First-principles data

## SrAl2Te4, (100) film, about 12 Å thick (on the ordered crystal's own axes), with S for the outermost Te
HSE results
calculated direct band gap: 2.797 eV

## (100) BiMgS2Br surface (No. 12), d_slab = 18.9 Å
HISS results
calculated direct band gap: 2.351 eV

## MgPb2SSe2 (P3m1), (11-20) surface, 8.2 Å film
HSE results
calculated direct band gap: 2.405 eV

## Mg5STe4 (I-4m2), (100) surface, 4.5 Å film
HSEsol results
remark: doubtful: the cells may differ in a second way, such as a distortion that only some of them made, so their differences needn't come from the stated change
calculated direct band gap: 3.096 eV

## IrSnSe (P21/c), (100) surface, 11.8 Å film
N12-SX results
calculated direct band gap: 0.807 eV

## SnHf3S8 (No. 10), 2D form, 2 layers thick
HISS results
calculated direct band gap: 2.633 eV
orientationally averaged effective hole mass (harmonic average): 0.398 m0

## Mo2W3S6Se4 (No. 8), 2D form, 2 layers thick
HISS results
calculated direct band gap: 2.127 eV
orientationally averaged effective hole mass (harmonic average): 0.960 m0

## AlBaGeF (No. 129)
HSE results
remark: doubtful: the run may have ended in a false, metastable or unconverged electronic or spin state
calculated direct band gap: 0.208 eV

## (101) PdRb2Br4Cl2 surface (No. 139), d_slab = 5.9 Å
sX-LDA results
calculated direct band gap: 1.745 eV

## CaBiBS4 (C2/m), sheet, 1 layer
HSE06+D3 results
calculated direct band gap: 3.497 eV

## (110) CaRa2SeO6 surface (No. 225), d_slab = 11.7 Å
HSE results
calculated direct band gap: 3.092 eV

## (010) Sn2PbTe3 surface (No. 71), d_slab = 12.7 Å
SCAN results
calculated direct band gap: 0.672 eV

## (010) ZnMgSe2 surface (No. 26), d_slab = 14.2 Å
r2SCAN+D3(BJ)+SOC results
calculated direct band gap: 2.553 eV

## germanium(II) iodide (No. 166), 2D form, 3 layers thick
LDA results
calculated direct band gap: 1.998 eV
experiment: bulk GeI2 (P-3m1): band gap = 2.59 eV (optical measurement)

## Mo2S3Te (C2/m), sheet, 2 layers
HSE12s results
calculated direct band gap: 1.772 eV

## CdTe (Pnma), (010) surface, 9.5 Å film
PBEsol+D3(BJ) results
calculated direct band gap: 1.667 eV
experiment: bulk CdTe (sphalerite, F-43m): band gap = 1.5 eV (at Γ)

## (100) SnCd2SiAs4 surface (No. 82), d_slab = 12.0 Å
r²SCAN results
calculated direct band gap: 0.952 eV

## (110) BiHgBaRb surface (No. 216), d_slab = 8.9 Å
GGA-PBEsol results
calculated direct band gap: 0.432 eV

## (100) GeSi3 surface (No. 59), H-terminated 11.7 Å slab
HSE results
calculated direct band gap: 1.565 eV

## (001) rutile hafnium(IV) oxide surface (No. 136), d_slab = 6.4 Å
HSE06@PBE results
calculated direct band gap: 5.837 eV
experiment: bulk HfO2 (monoclinic, P21/c): smallest direct gap = 5.61 eV (powder, 300 K, diffuse reflectance)

## (110) lanthanum dititanate surface (No. 12), d_slab = 17.3 Å
HSE results
calculated direct band gap: 5.477 eV
experiment: bulk La2Ti2O7 (monoclinic perovskite, P21): band gap = 3.8 eV

## SbSeCl (No. 166), 2D form, 3 layers thick
HSE12+SOC results
calculated direct band gap: 1.616 eV
orientationally averaged effective hole mass (harmonic average): 2.946 m0

## Sc4S5Se (C2/m)
N12-SX results
calculated direct band gap: 1.033 eV

## CsTl2NbTe4 (I-42m), (001) surface, 9.0 Å film
HSE results
calculated direct band gap: 2.480 eV

## RbAuSeS2 (C2/c)
LDA results
calculated direct band gap: 1.683 eV

## (11-20) HgCdMg2Se4 surface (No. 156), d_slab = 6.4 Å
HSEsol results
calculated direct band gap: 2.631 eV

## Mg2Cd3S5 (I-4m2)
HSE results
calculated direct band gap: 2.904 eV

## Ca2PN3 (Cmce), (001) surface, 11.2 Å film
HSE results
calculated direct band gap: 3.450 eV

## Hf2S3Te (No. 12)
HSE06+D3 results
calculated direct band gap: 0.690 eV

## BeSiSb2 (No. 122)
HSE results
calculated direct band gap: 1.387 eV
orientationally averaged effective hole mass (harmonic average): 0.179 m0

## (10-11) Be2MgN2 surface (No. 164), d_slab = 9.1 Å
HISS results
calculated direct band gap: 4.161 eV

## hexagonal LaBr3 (P63/m)
HSE results
calculated direct band gap: 4.650 eV
experiment: band gap = 5.9 eV